First-principles data

Compound  Space group  Case  Theory  Result  measured
MgHgS2  P3m1, No. 156  +1.5% uniaxial strain along [1-100]  DFT-PBEsol  E_strain 0.791 meV/atom; applied uniaxial stress (σ > 0 for tension) 0.719 GPa  -
ScYSe3  P21/m, No. 11  -  r2SCAN50  calculated band gap 4.3 eV  -
Nb2Si  I4/mcm, No. 140  on the lattice of Zr2Si  DFT (LDA)  calculated band gap 0.0 eV  -
LaTiO  P4/nmm, No. 129  -  DFT (LDA)  DOS within ~0.2 eV of EF 1.444 states/eV per atom; max. atomic spin moment ms 0.000 Bohr magnetons  -
Sr4AsSe2I  P2/m, No. 10  -  DFT-r2SCAN  orientationally averaged effective hole mass (harmonic average) 0.509 m₀; largest normal-mode wavenumber at the simulation cell's Brillouin-zone center 168.2 1/cm  -
Sr2BiSbO6  R-3, No. 148  -  DFT-HSE06  largest normal-mode wavenumber at the simulation cell's Brillouin-zone center 699.6 1/cm  -
K2Cd2SSe2  C2/m, No. 12  -  DFT-PBEsol  elastic Debye temperature θD 154.1 K  -
beta-Sn  -  -  DFT-HSE06  wavenumber of the lowest-lying optical phonon at the Brillouin zone centre (negative if imaginary) 47.38 1/cm  -
L12 Pt3Ag  Pm-3m, No. 221  +0.8% uniaxial strain along [001]  PET-OMat-S (machine-learned potential)  E_strain 0.308 meV/atom; applied uniaxial stress (σ > 0 for tension) 0.783 GPa  -
TiNb2Al9  Fmmm  at 7.5 GPa  DFT-r2SCAN  DOS within ~0.4 eV of EF 0.257 states/eV per atom  -
D022 VNi3  I4/mmm, No. 139  -  AM05  wavenumber of the lowest-lying optical phonon at the Brillouin zone centre (negative if imaginary) 230.7 1/cm  -
ScFeCo2C  P4/mmm, No. 123  -  DFT-HSE06  magnetic moment 1.1 μB/atom  -
cubic GaSb  -  +4.5% shear strain between [110] and [001]  DFT-HSE06  calculated band gap 0.6 eV  unstrained GaSb (F-43m): band gap 0.67 eV
hexagonal GaS  -  +0.75% uniaxial strain along [0001]  r2SCAN+D3(BJ)  a-axis lattice constant 3.576 angstrom; lattice parameter c 15.60 angstrom; ρ 3.913 g/cc; mean nearest-neighbour distance 2.326 angstrom; shortest Ga–X distance (X in the first shell) 2.326 angstrom; first-shell Ga bond distance (max.) 2.438 angstrom  unstrained GaS (2H hexagonal (beta), P63/mmc): a = 3.587, c = 15.504 Å (X-ray diffraction); unstrained GaS (hexagonal, P63/mmc): density 3.75 g/cm³
LaRuRh  Imma  -  DFT-PBEsol  wavenumber of the lowest-lying optical phonon at the Brillouin zone centre (negative if imaginary) 76.13 1/cm  -
HfTiIr2Cu2Ga2  P-4m2, No. 115  -  DFT-HSE06  formation energy -0.6 eV/atom  -